Simulation summary

compound, space group, case, method, result, observed
SrC₂, C2/c, with the lattice vectors of CaC₂, RPBE, "calculated direct gap E_g,dir 2.111 eV", -
Nb2VN3, P-6m2, +2.4% biaxial strain in the (0001) plane, CHGNet 0.3.0 (machine-learned potential), atomic volume 10.6 A^3/atom, -
CaZrCSe, P3m1, -, PBE, lowest zone-centre optic mode frequency (negative when imaginary) 103.1 cm^-1, -
SrGa2TiO6, R32, on the lattice of SrAl2TiO6, PBEsol, conduction-band effective mass 1.12 mₑ, -
BaWP₂O₈, C2/m, -, PBEsol, atomic volume 14.3 A^3/atom, -
TaNb₂VC₂, Cm, +1.2% axial strain in the [100] direction, PBE, atomic volume 13.4 A^3/atom, -
Cd₄MgTe₅, Imm2, -, PBE, density 5.194 g/cm3; mean nearest-neighbour distance 2.839 angstrom; unit-cell parameter a 4.656 angstrom; b-axis lattice constant 23.25 angstrom; cell length c 6.570 angstrom; average distance from the Mg site to its 4 nearest neighbors 2.818 angstrom, -
ZnO, -, -, GW (G₀W₀@PBE), calculated bandgap energy 1.74 eV, "band gap 3.4 eV (wurtzite, 300 K)"
K₃Ta₂NbS₉, P4/mmm, -, PBEsol, atomic volume 22.3 A^3/atom, -
Ti₂V₂Si₃Ge, Pm, +1.2% axial strain in the [100] direction, PBE, "near-Fermi-level density of states (DOS, window half-width ≈ 0.2 eV) 0.716 states/eV per atom; energy relative to the unstrained structure 1.520 meV atom⁻¹; uniaxial tensile stress (negative in compression) 2.858 GPa", -
Pb₂SSe, P3m1, -, PBEsol, conduction-band effective mass 0.28 mₑ, -
SrCa₂Co₂O₆, I4/mmm, -, PBE+U, E_f -2.35 eV per atom, -
Sc₂Al₂As₃N, I4/mmm, -, PBEsol, atomic volume 17.2 A^3/atom, -
TiNbSi₄, F222, -, PET-MAD-S 1.6 (machine-learned potential), compression modulus 147 GPa, -
Ni, -, -, PBE, average Fermi velocity 2.794 10⁵ m/s; electron spin polarization in an energy window around E_F -79.91 %; Hill-averaged shear modulus G_H 94.30 GPa; elastic modulus C44 129.1 GPa; highest spin magnetic moment among all atomic sites 0.669 Bohr magnetons; polycrystalline shear wave velocity 3.248 km s⁻¹, "shear modulus 80 GPa, C44 118.5 GPa (298 K), ordered moment 0.6 μB (for Ni, reduced to saturation at 0 K), transverse speed of sound 2929 m/s (293 K, unmagnetised, soft)"
TaRuRhCo, Pmmm, -, PBEsol, density 13.74 g/cm3; mean nearest-neighbour distance 2.653 angstrom; unit-cell parameter a 3.733 angstrom; b-axis lattice constant 3.771 angstrom; cell length c 3.811 angstrom; average distance from the Rh site to its 12 nearest neighbors 2.667 angstrom, -